Simulation summary

Formula, Symmetry, Case, lab value, Theory, Remark, Result
TaNb2N3, R32, -, -, DFT-HSE06, -, calculated E_gap 0.00 eV
C₁₀H₄Bi₂S₂, P2₁/c, +1% biaxial strain in the (001) plane, -, r2SCAN+D3(BJ), -, length of lattice vector a 3.565 Å; b-axis lattice constant 9.055 Å; c 16.22 Å; theoretical density 3.884 g/cm^3; mean NN distance 1.384 Å; minimum first-shell distance around S 1.708 Å
Ta₂Sn₃S₆Se₄, P3m1, at 0.5 GPa, -, r2SCAN+rVV10, -, volumetric change -1.532 %
SnGe₄Si, P3m1, -, -, PET-OMAD-S (machine-learned potential), -, lowest ω_opt(Γ) (< 0 if imaginary) 40.87 1/cm
La2YBiO4Te2, Amm2, -, -, MS-PBEl, -, calculated E_gap 1.10 eV
ordered Si₀.₂Ge₀.₈, R3̄m, at 4.5 GPa, "Si0.2Ge0.8 (alloy, Fd-3m) at ambient pressure: band gap 0.86 eV (single crystal)", HLE17, -, calculated E_gap 0.59 eV
YSi₂ (yttrium disilicide), C2/c, on the lattice of NpSi2, -, DFT-PBEsol, -, mean NN distance 2.508 Å; ⟨d⟩ from the Y site to its 12 NNs 3.001 Å
FeV2TeS5, Cm, -, -, r2SCAN+rVV10, -, formation energy per atom -0.71 eV atom⁻¹
SnGeBi4Se8, -, "sheet, +1% biaxial strain in its plane", -, HSEsol, doubtful, ionization energy 6.08 eV
Rb₂GeClBr₅, I4mm, +0.8% biaxial strain in the (001) plane, -, DFT-PBEsol, -, average electron effective mass 0.33 m0
Ca2MgRhO6, R-3, -3.6% biaxial strain in the (0001) plane, -, DFT-PBEsol, not the ground state; doubtful, strain energy E_s 27.03 meV atom⁻¹; mean in-plane normal stress in the tension-positive convention -10.59 GPa
ordered Sr₀.₅Ca₀.₅Ti₂O₅, P1, -1% biaxial strain in the (100) plane, -, DFT-HSE06, -, volume 12.9 Å3/atom
RhAgCu₂, Pmm2, -, -, SevenNet-0 (machine-learned potential), -, bulk modulus 142 GPa
RbPrSe₂, R3̄m, at 1 GPa, -, mBEEF, -, mean Fermi speed 0.573 10⁵ m/s; spin polarisation in the vicinity of the Fermi level 100 %; largest atomic spin magnetic moment 1.952 Bohr magnetons
SrPd₅Ge₂, Immm, -, -, optB86b-vdW, -, calculated E_gap 0.00 eV
YSbO₄, I4₁/amd, -, -, DFT-r2SCAN, -, elastic stiffness c13 92.80 GPa; elastic stiffness c33 287.6 GPa; elastic stiffness c44 55.35 GPa; Poisson's ratio (Voigt–Reuss–Hill average) 0.337; aggregate compressional wave velocity V_P 6.213 km/s; transverse elastic wave velocity in the polycrystal 3.081 km/s
In₃Al₃As₅Sb, P3m1, -, -, MS-B86bl, -, R(589 nm) 37.12 %; index of refraction at 589 nm 4.027; optical constant k at λ = 589 nm 0.590; index of refraction at 193 nm 1.071; optical constant k at λ = 193 nm 2.396
Mg2HgZn2Te5, I-4m2, -, -, DFT-PBEsol, -, volume 31.4 Å3/atom
Cu₂BiScSe₄, Amm2, -, -, DFT-r2SCAN, -, direction-averaged hole mass m_h (harmonic mean) 0.726 m0; median photon energy of the optical transitions 3.154 eV
LiCu2F4, Fd-3m, on the lattice of LiAg2F4, -, WC, -, magnetic moment 0.14 Bohr magnetons per atom
Cs₂NaSbO₄, I4̄, -, -, HSE06+BSE, -, E_B of the lowest-lying direct exciton 1.425 eV; optical gap (lowest bright exciton) 3.721 eV; n(589 nm) with excitonic effects 1.842
ordered MnClBr₀.₅I₀.₅, R3m, -, -, r2SCAN+rVV10, -, volume 26.2 Å3/atom
KCu₄Bi₃, P4/mmm, -, -, DFT-PBEsol, -, volume 22.3 Å3/atom
RbAuTeSe₂, C2/c, on the lattice of CsAuTeSe2, -, DFT-HSE06, -, calculated smallest direct gap 1.632 eV
InSbTe2, R3m, -, -, r2SCAN+rVV10, -, theoretical density 6.243 g/cm^3; mean NN distance 3.104 Å; length of lattice vector a 4.327 Å; c 24.20 Å; mean radius of the first coordination shell around the tellurium site 3.122 Å
PbHgS₂, Amm2, at 4 GPa, -, DFT-r2SCAN, -, electronic DOS in a window of about ±0.2 eV centered on the Fermi energy 0.215 states/eV per atom; mean Fermi speed 5.182 10⁵ m/s
SrMg₅Te₆, C2/m, -, -, DFT-r2SCAN, -, ⟨d⟩ from the Mg site to its 6 NNs 3.013 Å
FeCo₈, I4/mmm, -0.8% uniaxial strain along [100], -, MEAM (force field), -, volume 11.1 Å3/atom
L12 Fe₃Ga, -, -2.25% uniaxial strain along [111], unstrained Fe3Ga (Pm-3m): volume 12.45 Å³/atom (diffraction), PET-OMat-S (machine-learned potential), -, volume 12.0 Å3/atom
BaMgAgGa, R3m, -, -, PET-OMAD-S (machine-learned potential), -, lowest ω_opt(Γ) (< 0 if imaginary) 60.08 1/cm
Pd₃Cd, Pm3̄m, on the lattice of Pd3In, -, DFT-r2SCAN, -, bulk modulus 148 GPa
wurtzite GaP, P63mc, +1.12% shear strain between [1-100] and [11-20], -, DFT-HSE06, -, mean NN distance 2.357 Å; minimum first-shell distance around P 2.357 Å; distance from P to its farthest first-shell neighbor 2.372 Å